{"formula": "Ba3Mg2Cu2Bi4", "sg": "#164", "xc": "SevenNet-l3i5+D3(BJ) (machine-learned potential)", "mean atomic volume [A^3/atom]": 31.5}
{"formula": "CsKTeSe", "sg": "#156", "case": "under uniaxial strain of -1.2% in the [11-20] direction", "xc": "PBEsol", "mean atomic volume [A^3/atom]": 41.8}
{"formula": "UFeS3", "sg": "#63", "case": "under uniaxial strain of +1.6% in the [001] direction", "xc": "LDA", "mean atomic volume [A^3/atom]": 15.5}
{"formula": "BaSb", "sg": "P63/mmc", "xc": "PBEsol", "mean atomic volume [A^3/atom]": 41.4}
{"formula": "Sn2As2Se5", "sg": "P-3m1", "case": "P-3m1 order with 0% unlike pairs", "xc": "r2SCAN+rVV10", "mean atomic volume [A^3/atom]": 24.4}
{"formula": "In5BN5P", "sg": "#8", "xc": "r2SCAN", "mean atomic volume [A^3/atom]": 15.4}
{"formula": "Hf3VS2Se6", "sg": "P3m1", "xc": "r2SCAN+D3(BJ)", "mean atomic volume [A^3/atom]": 23.2}
{"formula": "SrPdAgAsSb", "sg": "P4/nmm", "xc": "PBEsol", "mean atomic volume [A^3/atom]": 22.4}
{"formula": "BaP2HfO6", "sg": "R-3", "xc": "HSE06", "mean atomic volume [A^3/atom]": 15.0}
{"formula": "Fr3RbBrCl3", "sg": "Amm2", "xc": "PBEsol", "mean atomic volume [A^3/atom]": 42.8}
{"formula": "La2PdNiSb2", "sg": "#187", "xc": "r2SCAN", "mean atomic volume [A^3/atom]": 24.7}
{"formula": "Ni7CuN2", "sg": "#123", "xc": "SevenNet-l3i5 (machine-learned potential)", "mean atomic volume [A^3/atom]": 10.2}
{"formula": "Ti5Nb4Ir", "sg": "#123", "xc": "r2SCAN", "mean atomic volume [A^3/atom]": 16.8}
{"formula": "MgHg2ZnTe4", "sg": "#25", "xc": "PET-OMAD-S (machine-learned potential)", "mean atomic volume [A^3/atom]": 32.5}
{"formula": "W2S2TeSe", "sg": "#44", "xc": "PBEsol", "mean atomic volume [A^3/atom]": 20.4}
{"formula": "Mg2AgO6Br", "sg": "#146", "xc": "PBEsol", "mean atomic volume [A^3/atom]": 11.2}
{"formula": "CsSbCl6", "sg": "#166", "xc": "HSE06", "mean atomic volume [A^3/atom]": 34.9}
{"formula": "CaLa2Ag6", "sg": "P6/mmm", "case": "-1.6% uniaxial strain along [11-20]", "xc": "PET-OMat-S (machine-learned potential)", "mean atomic volume [A^3/atom]": 24.8}
{"formula": "TiSnS2Se2", "sg": "Cm", "xc": "r2SCAN+D3(BJ)", "mean atomic volume [A^3/atom]": 23.0}
{"formula": "NbPd2", "sg": "Immm", "case": "+1% uniaxial strain along [100]", "xc": "r2SCAN", "mean atomic volume [A^3/atom]": 15.6}
{"formula": "Ba2PbAl", "sg": "R3m", "xc": "PBEsol", "mean atomic volume [A^3/atom]": 42.9}
{"formula": "cubic perovskite KCdF3", "xc": "PBEsol", "mean atomic volume [A^3/atom]": 17.0, "experiment": "KCdF3 (Pnma): volume = 16.13 Å³/atom (diffraction)"}
{"formula": "Ta5Rh", "sg": "Cmmm", "case": "+1% uniaxial strain along [100]", "xc": "HSE06", "mean atomic volume [A^3/atom]": 17.2}
{"formula": "BaZnO2", "sg": "#129", "xc": "r2SCAN0", "mean atomic volume [A^3/atom]": 14.9, "experiment": "BaZnO2 (P3121): volume = 17.00 Å³/atom (diffraction)"}
{"formula": "Li2AgTaSe2S2", "sg": "#42", "xc": "PET-MAD-S 1.6 (machine-learned potential)", "mean atomic volume [A^3/atom]": 23.8}
{"formula": "RuCrCoGa", "sg": "#216", "xc": "r2SCAN", "remark": "doubtful", "mean atomic volume [A^3/atom]": 12.4}
{"formula": "Fe4As3PSe4", "sg": "#2", "case": "P-1 chemical order, 40% hetero-pairs", "xc": "r2SCAN", "mean atomic volume [A^3/atom]": 15.4}
{"formula": "Ta3Os", "sg": "#223", "case": "under uniaxial strain of -0.75% in the [110] direction", "xc": "mBEEF", "mean atomic volume [A^3/atom]": 16.3}
{"formula": "Co2Ti3Al3", "sg": "#123", "xc": "PET-OMat-S (machine-learned potential)", "mean atomic volume [A^3/atom]": 14.3}
{"formula": "YScC3N6", "sg": "#8", "xc": "PET-OMat-S (machine-learned potential)", "mean atomic volume [A^3/atom]": 12.1}
{"formula": "CaAg2Si2", "sg": "I4/mmm", "case": "-2.4% biaxial strain in the (100) plane", "xc": "vdW-DF-C09", "mean atomic volume [A^3/atom]": 18.3}
{"formula": "Hf2CrIr", "sg": "P4/mmm", "xc": "HSE06", "mean atomic volume [A^3/atom]": 17.2}